First-principles data

PBE0@PBE run on SiO2 (C2) finished: calculated largest eigenvalue gap in the neighborhood of the Fermi level = 8.301 eV, calculated energy of the lowest unoccupied state relative to the highest occupied state = 8.301 eV; vs measured: SiO2 (α-quartz, P3121): band gap 8.9 eV
PBEsol run on trigonal Si₃C (P3m1), neutral interstitial hydrogen atom (Hᵢ), calculated in a cell of 36 atoms (remark: doubtful: a reported test of magnetic order or of stability may not show what is said of it) finished: maximum host-atom displacement Δr_max = 1.076 Å
r²SCAN run on rhombohedral ordered Ge₀.₇₅Si₀.₂₅O₂ (R3̄), antimony substituting for germanium (Sb_Ge), 1 of 6 replaced (remark: doubtful: the moment doesn't fit the electron count, so bands are partly filled on this k-mesh) finished: net μ_spin per cell = 0.724 μB, highest spin moment of any atom = 0.243 μB
PBEsol run on rock-salt BaO (Fm-3m), (001) surface, 11.2 Å film finished: mean nearest-neighbor separation = 2.583 Å, film thickness (nucleus to nucleus) = 8.261 Å, shortest interatomic distance d_min = 2.567 Å
r²SCAN run on tetragonal ordered Mg₀.₅Zn₀.₅O (P4̄m2), copper substituting for magnesium (Cu_Mg), 1 of 8 replaced finished: net μ_spin per cell = 1 μB, highest spin moment of any atom = 0.659 μB
r²SCAN+rVV10 run on CoNiTi2O6 (R3), neutral Ti vacancy (site 2 of 2), 40-atom cell (remark: not the ground state) finished: net μ_spin per cell = 20 μB, highest spin moment of any atom = 2.764 μB
PBE run on (010)-oriented monoclinic SnSi₂Ge₃ surface (Cm), H-capped slab of thickness 6.1 Å (remark: doubtful: it includes the strain energy of another functional's geometry) finished: excess energy per unit surface area vs. the bulk and free H₂ molecules = 0.250 J/m²
PBEsol run on (001)-oriented monoclinic AgCu surface (C2/m), film 17.2 angstroms in thickness finished: work function φ = 4.46 eV
HSE06@PBE run on PbSnO2 (P21/m), sheet, 1 layer finished: valence band maximum below the vacuum level = 5.33 eV
r²SCAN+D3(BJ) run on ScY2AlO6 (P-6m2), (11-20) surface, 5.3 Å film finished: electron affinity χ = 1.57 eV
r²SCAN run on β-SrSi2 (I41/amd), (100) surface, 8.8 Å film (remark: doubtful: it includes the strain energy of another functional's geometry) finished: specific surface energy = 0.87 J/m²
PBEsol run on (100)-oriented tetragonal LaFeGe₃ surface (I4mm), film 8.6 angstroms in thickness finished: specific surface energy = 1.27 J/m²
PBE+D3(BJ) run on Bi2Te3 (R-3m) finished: calculated band gap = 0.25 eV; vs measured: band gap 0.13 eV (trigonal)
SCAN run on monoclinic Co₃NiSi₂ (Pm) finished: mean density of states in a window of roughly ±0.4 eV centred on E_F = 0.483 states/eV per atom, spin polarisation in the vicinity of the Fermi level = -18.06 %, highest spin moment of any atom = 1.138 μB
rVV10 run on rhombohedral SnBiSbTe₄ (R3m), isolated sheet, layer number N = 1 (remark: doubtful) finished: electron affinity χ = 4.54 eV
HSE06 run on cubic Pa₄S₇O (P4̄3m) finished: total magnetic moment per atom = 0.33 μB per atom
r²SCAN run on olivine-type magnesium thioaluminate, germanium substituting for aluminum (Ge_Al) (4-fold site), 1 of 8 replaced (remark: doubtful: it includes the strain energy of another functional's geometry) finished: ΔE_sub = 3.48 eV
LDA run on (110)-oriented monoclinic HfTi₂ surface (C2/m), film 8.8 angstroms in thickness (remark: doubtful: it includes the strain energy of another functional's geometry) finished: specific surface energy = 2.06 J/m²
r²SCAN run on hexagonal TaPbS₂ (P6₃/mmc) (remark: doubtful) finished: mean density of states in a window of roughly ±0.4 eV centred on E_F = 0.327 states/eV per atom
PBE run on tetragonal FeCo₈Se₄S₄ (I4/mmm) finished: atomic volume = 15.0 Å^3/atom
LDA run on TiAlC2 (R-3m), (10-10) surface, 4.4 Å film (remark: doubtful: it includes the strain energy of another functional's geometry) finished: specific surface energy = 2.63 J/m²
LDA run on monoclinic BiS₂ (bismuth disulfide) (C2/m), (001) surface, film 13.2 angstroms in thickness finished: calculated band gap = 0.98 eV; vs measured: bulk BiS2 (C2/m): optical gap 1.1 eV (at an unstated temperature, by UV-Vis-NIR spectroscopy)
r²SCAN run on rhombohedral AgCrTe₂ (R3m), neutral tellurium on the chromium site (Te_Cr), calculated in a cell of 28 atoms finished: net μ_spin per cell = 19 μB, highest spin moment of any atom = 3.294 μB
PBEsol run on (100)-oriented monoclinic Hf₅TiC₆ surface (C2/m), film 9.7 angstroms in thickness finished: mean nearest-neighbor separation = 2.190 Å, film thickness (nucleus to nucleus) = 7.997 Å, shortest interatomic distance d_min = 2.127 Å
WC run on L12 TiZn3 (Pm-3m), (111) surface, 4.5 Å film finished: calculated band gap = 0.00 eV
PET-OMAD-S (machine-learned potential) run on Pt2GeSi (Pmma) finished: bulk modulus K = 178 GPa
PBE+D3(BJ) run on tetradymite-type Sb2SeTe2 (R-3m), sheet, 1 layer finished: valence band maximum below the vacuum level = 4.88 eV
PBE run on (110)-oriented chalcopyrite zinc tin phosphide surface, film 3.9 angstroms in thickness finished: valence band maximum below the vacuum level = 5.29 eV; vs measured: ZnSnP2 (I-42d): ionisation energy 5.2 eV
PBE run on orthorhombic ordered Hf₀.₇₅Zr₀.₂₅C (Pmmm), scandium substituting for zirconium (Sc_Zr), 1 of 4 replaced finished: ΔE_sub = 0.88 eV
mBJ run on ferroelectric lithium tantalate, neutral tantalum vacancy (V_Ta), calculated in a cell of 40 atoms finished: net μ_spin per cell = 5 μB, highest spin moment of any atom = 0.983 μB
PBEsol run on Pt2Mo-type VNi₂ (Immm) finished: cell length a = 2.494 Å, b-axis lattice constant = 3.520 Å, unit cell dimension c = 7.505 Å, theoretical density = 8.486 g/cc, mean nearest-neighbor separation = 2.487 Å, shortest interatomic distance d_min = 2.485 Å; vs measured: a = 2.559, b = 3.549, c = 7.641 Å (diffraction, on the paper's own axes)
PBEsol run on monoclinic Ag₂CuSn (Pm) finished: Debye temperature Θ_D from the average sound velocity = 226.1 K